| crystal | space group | system | measured | theory | remark | result |
|---|---|---|---|---|---|---|
| Te4O9 | R-3 | Pb(Te) (6-fold site), 1 in 8 | - | rev-vdW-DF2 | doubtful: the moment doesn't fit the electron count, so bands are partly filled on this k-mesh | computed width of the largest electronic gap close to E_F 1.660 eV; computed occupied-unoccupied gap 0.000 eV |
| beryllium telluride (BeTe) | F-43m | Sn(Te), 1 in 27 | undoped BeTe (zinc blende, F-43m): band gap 2.8 eV (300 K, indirect, optical reflection) | TASK | - | computed width of the largest electronic gap close to E_F 1.810 eV; computed occupied-unoccupied gap 0.000 eV |
| Rb2I2Cl11F | P1 | close pair | - | PBE0 | doubtful: the cells may differ in a second way, such as a distortion that only some of them made, so their differences needn't come from the stated change | computed width of the largest electronic gap close to E_F 3.167 eV; computed occupied-unoccupied gap 3.167 eV |
| Sr3SiO | Pnma | P substituting for O, 25% P | Sr3SiO (Pnma): optical gap 0.84 eV (from a Tauc plot for a direct gap, at room temperature, by diffuse reflectance, on a pressed powder) | HSE06 | doubtful | computed width of the largest electronic gap close to E_F 1.083 eV; total spin magnetic moment of the cell 0.000 Bohr magnetons; largest single-site spin moment (m_max) 0.000 Bohr magnetons |
| Zn4Mg2S5Se | Cm | neutral Zn(Mg) (site 2 of 2), 36-atom cell | - | HSE06 | - | computed width of the largest electronic gap close to E_F 3.179 eV; computed occupied-unoccupied gap 3.179 eV |
| Pb7Se4Te3 | Immm | - | - | PBEsol | - | computed width of the largest electronic gap close to E_F 0.277 eV; computed occupied-unoccupied gap 0.277 eV |
| Sr5Cu2O8 | I4/mmm | Ca substituting for Sr (site 2 of 2), 1 in 15 | - | OFR2 | - | computed width of the largest electronic gap close to E_F 0.584 eV; computed occupied-unoccupied gap 0.584 eV |
| SnY2CaO6 | R3 | Sc(Ca), 1 in 4 | - | HSE06 | - | computed width of the largest electronic gap close to E_F 4.844 eV; computed occupied-unoccupied gap 0.000 eV |